DFT results

Within GGA-PBEsol, SrCaPb2TeSeS2 in Pm is found to have a bulk modulus B0 of 49 GPa.

When CuGaSe2 (I-42d) at ambient pressure is measured, the volume is 21.76 Å³/atom (293 K, diffraction). Within DFT-LDA, chalcopyrite CuGaSe2 (at 1 GPa) is found to have a V/N of 20.5 A^3/atom.

anatase TiO2 in I41/amd (+3% shear strain between [001] and [100]) was studied in r2SCAN meta-GGA, where its ⟨dNN⟩ equals 1.931 Å, its shortest bond length from Ti to its first coordination sphere equals 1.929 Å and its largest Ti–ligand distance in the first coordination shell equals 1.988 Å.

Within HISS, cubic TiMnCoSn in No. 216 (+3% biaxial strain in the (001) plane, other dimensions held) is found to have a computed E_gap of 1.09 eV.

rhombohedral CsOsF6 in No. 148 (-1.5% uniaxial strain along [1-100]) was studied in r2SCAN meta-GGA, where its lowest zone-center optical phonon frequency (negative if imaginary) equals 65.11 cm⁻¹.

layered perovskite Rb2MnF4 was studied in HSE06 hybrid DFT, where its ΔEf equals -2.89 eV/atom.

K2AuBr2Cl2 in Cmmm (-1% biaxial strain in the (001) plane) was studied in optB86b-vdW, where its computed E_gap equals 0.00 eV.

Within rVV10, trigonal Y2S3 in No. 164 (remark: without LO-TO splitting) is found to have a highest-frequency Γ mode without LO–TO splitting of 301 cm⁻¹.

trigonal Ga3NPSb in No. 156 (+1.5% shear strain between [0001] and [11-20]) was studied in PET-OMat-S (machine-learned potential) (remark: without LO-TO splitting), where its highest-frequency Γ mode without LO–TO splitting equals 516 cm⁻¹.

Within GGA-PBEsol, rhombohedral Hf2PdN in No. 166 is found to have a room-temperature resistivity of 32.2 uOhm cm.

Within GGA-PBEsol, rhombohedral InGa3PAs3 in No. 160 is found to have a V/N of 23.3 A^3/atom.

Within r2SCAN+D3(BJ)-ATM, Mg2Zr3O8 in C2/m (remark: doubtful) is found to have an electron band mass of 1.33 m_0.